DFT results

When NaMnF4 (P21/c) is measured, the ordered moment is 3.5 μB (for Mn, 4 K, neutron powder diffraction). When NaMnF4 [C2/m, #12] is calculated with DFT-HSE06, the maximum local magnetic moment is 3.25 μ_B, the saturation magnetization is 0.58 T and the ferromagnetic stabilization energy relative to the lowest competing magnetic order is 0.0 meV per magnetic atom. We ran DFT-r2SCAN on Ce2PtSi3 [P6/mmm, #191] and found that its volume per atom is 21.0 A^3/atom.